First-principles data

[Stillinger-Weber (force field)] CdHgZn6S8 (P3m1): volume = 21.0 Å³ per atom
[SevenNet-l3i5 (machine-learned potential)] Co2Cu3Al3 (P-6m2): volume = 13.1 Å³ per atom
[PET-OMat-S (machine-learned potential)] PbSSeSn (P4/mmm): volume = 27.6 Å³ per atom
[LDA] D022 Al3Ta, +1% uniaxial strain along [001]: volume = 15.4 Å³ per atom [measured: unstrained Al3Ta (I4/mmm): volume 15.75 Å³/atom (293 K, diffraction)]